{"compound": "AuBr", "space_group": "P42/ncm", "system": "sheet, 2 layers", "method": "LDA", "calculated band gap [eV]": 1.56}
{"compound": "TiTaCN(11-20) surface", "space_group": "R3m", "system": "9.2 Å thick", "method": "optB86b-vdW", "calculated band gap [eV]": 0.00}
{"compound": "TiTa2MoSi8", "space_group": "Pmm2", "method": "WC", "calculated band gap [eV]": 0.00}
{"compound": "CoP2", "space_group": "P21/c", "method": "r²SCAN", "calculated band gap [eV]": 0.56, "observed": "band gap = 0.34 eV (powder, temperature dependence of resistivity)"}
{"compound": "Cu6Zn", "space_group": "C2/m", "system": "(100) surface, 5.1 Å film", "method": "PBEsol+D3(BJ)", "calculated band gap [eV]": 0.00}
{"compound": "Al6P3As2Sb", "space_group": "C2", "system": "(100) surface, 18.0 Å film", "method": "PBEsol", "calculated band gap [eV]": 0.72}
{"compound": "RbC2N3", "system": "(100) thin film, t ≈ 9 Å, outermost N atoms replaced with P", "method": "PBEsol", "calculated band gap [eV]": 2.82}
{"compound": "MgCr2O4", "space_group": "Fd-3m", "method": "PBEsol", "remark": "not the ground state", "calculated band gap [eV]": 0.75, "observed": "MgCr2O4 (Fd-3m): band gap = 3.1 eV (nanostructure)"}
{"compound": "PdNi", "space_group": "C2/m", "method": "PBE", "calculated band gap [eV]": 0.00}
{"compound": "rutile SnO2(100) surface", "system": "7.2 Å thick", "method": "HSE06", "calculated band gap [eV]": 2.86, "observed": "bulk SnO2 (P42/mnm): band gap = 3.6 eV (0 K)"}
{"compound": "InGa5As6", "space_group": "P31m", "method": "HSE06@PBE", "calculated band gap [eV]": 0.95}
{"compound": "SnSiGeN4", "space_group": "P2_1/m", "method": "HSE06@PBE", "calculated band gap [eV]": 3.16}
{"compound": "MgCdZn2S4", "space_group": "P3m1", "system": "(11-20) surface, 9.8 Å film", "method": "revPBE", "calculated band gap [eV]": 2.45}
{"compound": "In3Al2As5", "space_group": "R3m", "system": "(11-20) surface, 4.2 Å film", "method": "r²SCAN", "calculated band gap [eV]": 2.04}
{"compound": "orthorhombic Cd2SnO4(010) surface", "system": "14.9 Å thick", "method": "PBEsol", "calculated band gap [eV]": 0.54}
{"compound": "AuCu3", "system": "(111) thin film, around 11 Å in thickness", "method": "r²SCAN", "calculated band gap [eV]": 0.00}
{"compound": "ZrGeO4", "space_group": "Cmmm", "system": "(010) surface, 13.4 Å film", "method": "HSE06@PBE", "calculated band gap [eV]": 3.10}
{"compound": "As4S3Se3", "space_group": "Cm", "system": "2D sheet, number of layers: 3", "method": "PBE+D3(BJ)", "calculated band gap [eV]": 0.58, "observed": "bulk As4S3Se3 (amorphous): optical gap = 2.0 eV"}
{"compound": "zinc-blende CuCl", "space_group": "F-43m", "method": "PBEsol", "calculated band gap [eV]": 0.55, "observed": "band gap = 3.3 eV (at the zone centre)"}
{"compound": "CoNiB2", "space_group": "Pmc21", "method": "PBE", "calculated band gap [eV]": 0.00}
{"compound": "cubic Rb2PtI6", "method": "BLYP", "calculated band gap [eV]": 0.31, "observed": "optical gap = 1.33 eV (powder)"}
{"compound": "Na2BiNbO6", "space_group": "Fm-3m", "method": "HSE06@PBE", "calculated band gap [eV]": 2.66}
{"compound": "FeSbS", "space_group": "P21/c", "method": "HSEsol", "calculated band gap [eV]": 1.39}
{"compound": "zinc-blende GaN", "space_group": "F-43m", "system": "(110) surface, 6.4 Å film", "method": "PBE0@PBE", "calculated band gap [eV]": 3.54, "observed": "bulk GaN (zincblende, F-43m): band gap = 3.3 eV (0 K, direct)"}